Crystal & Symmetry & System & Theory & Remark & Result & measured \\
\hline
PdGeS$_{3}$ & Cmc2$_{1}$, No. 36 & freestanding sheet, 1 layer & HLE16 & - & EA 6.39 eV & - \\
Rh$_{3}$GeBi$_{2}$ & Cmc2$_{1}$, No. 36 & (100) surface plane, 11.6 Å film & rev-vdW-DF2 & - & electron work function 4.37 eV & - \\
RhPt$_{2}$Zn$_{4}$ & I4/mmm, No. 139 & aluminum substituting for zinc, 6.25% Al & HSE06 hybrid DFT & - & electronic DOS in a window of about ±0.4 eV centered on the Fermi energy 0.235 states/eV per atom & - \\
Pt$_{8}$Zn$_{3}$ & C2/m, No. 12 & - & DFT (PBEsol) & - & mean atomic volume 14.6 Å^3/atom & - \\
Ge$_{7}$Si$_{5}$ & Pm, No. 6 & neutral vacant germanium site (site 5 of 7), 24-atom cell, Ge-rich & MACE-MPA-0 (machine-learned potential) & - & formation energy E$_{f}$ 2.16 eV & - \\
VPd$_{9}$Zn$_{2}$ & P4/mmm, No. 123 & neutral vacant palladium site (site 3 of 4), 48-atom cell, from the pure elements & DFT (PBEsol) & - & formation energy E$_{f}$ 1.53 eV & - \\
CoTeS & - & phosphorus substituting for sulfur in a sheet, 1 in 12 & DFT (PBEsol) & doubtful & electron work function 4.35 eV & - \\
stannite-type Cu$_{2}$CoGeS$_{4}$ & - & silver substituting for copper, 1 in 8 & r2SCAN+rVV10 & not the ground state & net μ$_{spin}$ per cell 12 μB; maximum spin magnetic moment on a single atom 2.316 μB & - \\
SbSeCl & R$\bar{3}$m, No. 166 & freestanding sheet, 1 layer & rVV10 & doubtful & ionization potential (IP) 6.90 eV & - \\
YLuS3 & Cmcm & (110) surface, 7.1 Å film & r2SCAN meta-GGA & - & calculated band-gap energy 1.70 eV & - \\
SrS$_{2}$ & C2/c, No. 15 & (010) surface plane, 6.7 Å film & optB88-vdW & - & ionization potential (IP) 3.87 eV & - \\
TiV$_{2}$Mn & Immm, No. 71 & (010) surface plane, 12.4 Å film & DFT (PBEsol) & - & surface formation energy 2.75 J m-2 & - \\
Fe$_{3}$As & Pm$\bar{3}$m, No. 221 & (111) surface plane, 4.1 Å film & DFT (PBEsol) & - & electron work function 4.58 eV & - \\
HfCoSi & Pnma, No. 62 & - & TPSS & doubtful: it includes the strain energy of another functional's geometry & formation enthalpy -0.89 eV/atom & - \\
Sr$_{2}$Ba$_{3}$CdPb$_{2}$Te$_{8}$ & C2/m, No. 12 & - & r2SCAN+rVV10 & doubtful: it includes the strain energy of another functional's geometry & formation energy referenced to the P2/m phases of SrBa$_{2}$PbTe$_{4}$ and SrCd$_{2}$PbTe$_{4}$ 41.06 meV per atom & - \\
SrMg6Al2 & P4/mmm & Y substituting for Sr, 1 in 4 & MS0 & - & substitution energy E$_{sub}$ -0.05 eV & - \\
rutile-type MoO$_{2}$ & - & (110) surface plane, 10.4 Å film & DFT (PBEsol) & - & electronic DOS in a window of about ±0.2 eV centered on the Fermi energy 0.429 states/eV per atom & - \\
CdHgSSe & P3m1 & (11-20) surface, 4.2 Å film & DFT (PBEsol) & - & surface formation energy 0.22 J m-2 & - \\
Cu$_{2}$HgSnS$_{2}$Te$_{2}$ & Fmm2, No. 42 & gallium substituting for mercury, 1 in 4 & MACE-MPA-0 (machine-learned potential) & - & substitution energy E$_{sub}$ -0.65 eV & - \\
CaMg2Cu2 & C2/m & - & DFT (PBEsol) & - & bulk elastic modulus 47 GPa & - \\
CaSc$_{4}$Ga$_{5}$ & P4/mmm, No. 123 & (110) surface plane, 4.8 Å film & HSE06 hybrid DFT & - & electronic DOS in a window of about ±0.2 eV centered on the Fermi energy 0.413 states/eV per atom & - \\
Sr$_{6}$PdNi & P$\bar{3}$1c, No. 163 & platinum substituting for palladium, 1 in 4 & DFT (PBEsol) & - & substitution energy E$_{sub}$ -0.67 eV & - \\
D022 NbPd$_{3}$ & I4/mmm, No. 139 & - & r2SCAN meta-GGA & - & a-axis lattice constant 3.902 Å; c-axis lattice parameter 8.021 Å & a = 3.87, c = 7.96 Å (diffraction) \\
B-Ta2O5 & C2/c & neutral H interstitial, 28-atom cell & r2SCAN meta-GGA & - & net μ$_{spin}$ per cell 1 μB; maximum spin magnetic moment on a single atom 0.365 μB & - \\